Calculated properties

crystal & symmetry & case & measured & theory & remark & result \\
\hline
Na$_{2}$SnGeI$_{3}$Br$_{3}$ & R3 & - & - & r²SCAN & - & r2SCAN electronic dielectric constant 4.57 \\
Sc$_{6}$RhN$_{4}$ & I4/mmm & - & - & r²SCAN & - & cell volume per atom 13.4 Å^3/atom \\
Mg2NiBeGe2 & P-4m2 & - & - & r²SCAN & - & ΔH$_{f}$ -0.24 eV/atom \\
Y2MoRu3 & R-3m & (01-12) surface & - & r²SCAN & - & surface energy per unit area 2.04 J/m² \\
TiMoRe2 & Fm-3m & - & - & r²SCAN & - & avg. imaginary dielectric constant from band-to-band transitions (800–2500 nm) 62.4; mean absorption cross section per unit volume of a small sphere in water at wavelengths from 700 to 1350 nm 2.7 μm² per μm³; mean absorption cross section per unit volume of a small sphere in water at wavelengths from 400 to 700 nm 9.4 μm² per μm³ \\
RaCdSiS$_{4}$ & Ama2 & - & - & r²SCAN+rVV10 & - & magnetic moment 0.00 μB/atom \\
CuNOF$_{6}$ & C2 & - & - & r²SCAN+U+rVV10 & - & crystallographic density D$_{x}$ 2.84 g/cm^3; energy relative to the most stable decomposition products 172 meV atom⁻¹ \\
Pt$_{2}$Cu$_{5}$Ge & Pbam & - & - & r²SCAN & - & ΔH$_{f}$ -0.19 eV/atom \\
LaCuO$_{3}$ & Pnma & temperature: 300 & - & Boltzmann equation in the hybrid HSE06 & - & mean phonon thermal conductivity at 300 K from Boltzmann transport with the HSE06 hybrid functional 8.48 W/mK; HSE06 lattice thermal conductivity along the least conductive direction at 300 K 5.21 W/mK; HSE06 anisotropy ratio (max/min) of the lattice thermal conductivity at 300 K 2.5; mean relative phonon linewidth at 300 K (HSE06) 1.6 %; relative weight of the Wigner coherence term in κ$_{lat}$ at 300 K (BTE with the HSE06 hybrid functional) 3.82 % \\
corundum (alumina) & - & temperature: 600 & - & Boltzmann equation in r²SCAN & - & κ$_{l}$,avg at T = 600 K (r²SCAN) 15.9 W/mK; lowest principal lattice thermal conductivity at 600 K from the phonon Boltzmann equation with r2SCAN force constants 15.47 W/mK; ratio of largest to smallest principal lattice thermal conductivity at 600 K from the phonon Boltzmann equation at the r²SCAN level 1.07; average relative linewidth ⟨Γ/ω⟩ at 600 K from the r2SCAN phonon Boltzmann equation 1.70 %; Wigner coherence term as a fraction of the total lattice thermal conductivity at 600 K (r2SCAN, Boltzmann transport) 7.00 % \\
(651)-oriented Pu2C3-type thorium sesquicarbide surface & - & - & - & r²SCAN & perhaps lowered by a distortion & surface energy per unit area 1.46 J/m² \\
SrCa$_{2}$LaIr & P4/mmm & - & - & r²SCAN & - & intermediate principal plasma energy normalized to the largest 0.91; integrated solar absorptance A$_{sol}$ of an optically flat surface 45 %; light transmittance τ$_{v}$ of a layer of thickness 10 nm under daylight illumination 34 %; plasmonic figure of merit −ε′/ε″ at 633 nm 0.00; reflectance at 633 nm 52 %; polarised reflectance contrast ΔR at 633 nm 2 points \\
Ta$_{3}$V$_{2}$WC & Fd$\bar{3}$m & - & - & GGA-PBEsol & - & bulk modulus B$_{0}$ 250 GPa \\
BaCuO2(O2) & P-1 & (100) surface & - & r²SCAN+U & - & surface energy per unit area 0.40 J/m² \\
Rb2NaIn3Te6 & Ibam & - & - & r²SCAN+rVV10 & - & ΔH$_{f}$ -0.84 eV/atom \\
layered hexagonal MgMoN$_{2}$ & - & - & - & r²SCAN with the gap of HSE06, with independent particles & - & film k at 365 nm 1.12; thin-film refractive index (n) at λ = 365 nm 3.97 \\
PaCoGe & Pnma & - & - & perturbation theory (r²SCAN) & - & high-frequency dielectric constant used as input to AMSET 39.1 \\
Sm3CuGeS7 & P63 & - & - & HSE & 4f moments left out & magnetic moment 0.00 μB/atom \\
FeGeO$_{4}$H & Pm & temperature: 300, grain: 20 & - & Boltzmann equation in PET-OMat, on a structure that the potential relaxed and DFT didn't & - & direction-averaged κ$_{L}$ for 20 nm grains at 300 K from the phonon BTE with an MLIP 6.42 W/mK \\
molybdenum trioxide & P2$_{1}$2$_{1}$2$_{1}$ & - & MoO3 (Pnma): formation enthalpy -745.3 kJ/mol (298 K, Kubaschewski thermochemical tables) & r²SCAN & - & ΔH$_{f}$ -2.07 eV/atom \\
Sc$_{2}$GeTe & R$\bar{3}$m & element: Ge & - & r²SCAN+rVV10, harmonic & - & r2SCAN+vdW rms vibrational amplitude of Ge per Cartesian direction at 298 K 0.078 Å \\
(221)-oriented PdIn surface & Pm$\bar{3}$m & - & - & GGA-PBEsol & - & surface energy per unit area 1.12 J/m² \\
(103)-oriented InSn surface & P4/mmm & - & - & r²SCAN+rVV10 & - & surface energy per unit area 0.56 J/m² \\
(210)-oriented CoRhP surface & F$\bar{4}$3m & NSP calculation & - & r²SCAN & - & surface energy per unit area 2.08 J/m² \\